Simulation summary

FeCoPd2 in F-43m by DFT-r2SCAN -> magnetic moment 1.42 μB/atom
Cr2HfTiN4 in P2/m by WC -> magnetic moment 0.51 μB/atom
cubic perovskite KMnF3 in Pm-3m, spins alternating (110) planes by rev-vdW-DF2+U -> magnetic moment 0.00 μB/atom
BiSmCuO₄ in I4mm, #107 by revTPSS -> magnetic moment 0.69 μB/atom
Fe₂SiO₅ in Cmc2₁, #36 by DFT-r2SCAN -> magnetic moment 0.00 μB/atom
La2TiInO6 in R-3 by SCAN -> magnetic moment 0.10 μB/atom
VWO₄ in Cmmm, #65, keeping the NbWO₄ lattice by DFT-PBEsol -> magnetic moment 0.28 μB/atom
Ba₃V₂O₇ in I4/mmm, #139 by DFT-HSE06 -> magnetic moment 0.17 μB/atom
Mn₃Co₃B₄O₁₂ in R3, #146 by DFT-r2SCAN -> magnetic moment 0.27 μB/atom
Li₂CoCl₄ in Cmmm, #65 by PBE0 -> magnetic moment 0.43 μB/atom [measured: saturation moment per atom 0.34 μB (powder, in a saturating field, 2.5 K, SQUID magnetisation at 70 kOe)]
ScBiTi₂O₆ in P4/mmm, #123 by DFT-PBE -> magnetic moment 0.07 μB/atom
Ba₂VGa₃O₈ in P2₁, #4 by DFT-r2SCAN -> magnetic moment 0.14 μB/atom
Ru₄GeSi in P6̄m2, #187 by DFT (LDA) -> magnetic moment 0.00 μB/atom
B2 CoHf in Pm-3m by DFT-PBE (remark: not the ground state; doubtful) -> magnetic moment 0.42 μB/atom
WMo2VSe8 in P-6m2, +1% biaxial strain in the (0001) plane by DFT-PBE -> magnetic moment 0.08 μB/atom
Zn3InFeO6 in Cm by PBE+U -> magnetic moment 0.00 μB/atom
Na₂NiGeO₄ in P3̄m1, #164 by DFT-PBE -> magnetic moment 0.11 μB/atom
NaV4Cr3O12 in P1 by DFT-r2SCAN -> magnetic moment 0.75 μB/atom
Fe₃Co₃Zn₂C₂ in P4mm, #99, biaxially strained by +2% in the (001) plane by DFT-PBEsol -> magnetic moment 0.52 μB/atom
Mn₂PtPdNi₄ in Pmmm, #47 by DFT-PBE -> magnetic moment 1.15 μB/atom
FeCoPtNi in Pmmm, -0.8% uniaxial strain along [001] by DFT-PBEsol -> magnetic moment 1.40 μB/atom [measured: unstrained FeCoPtNi (alloy, Fm-3m): saturation moment per atom 1.452 μB (50 K, isothermal magnetization)]
Bi₂RuVO₆ in P4/mmm, #123, external pressure of 8 GPa by DFT-PBEsol -> magnetic moment 0.06 μB/atom
CoAgCu in Imm2, #44, external pressure of 6 GPa by DFT-r2SCAN -> magnetic moment 0.58 μB/atom
FeCo₂Ni in P4/mmm, #123, biaxially strained by +1% in the (100) plane by DFT (LDA) -> magnetic moment 1.59 μB/atom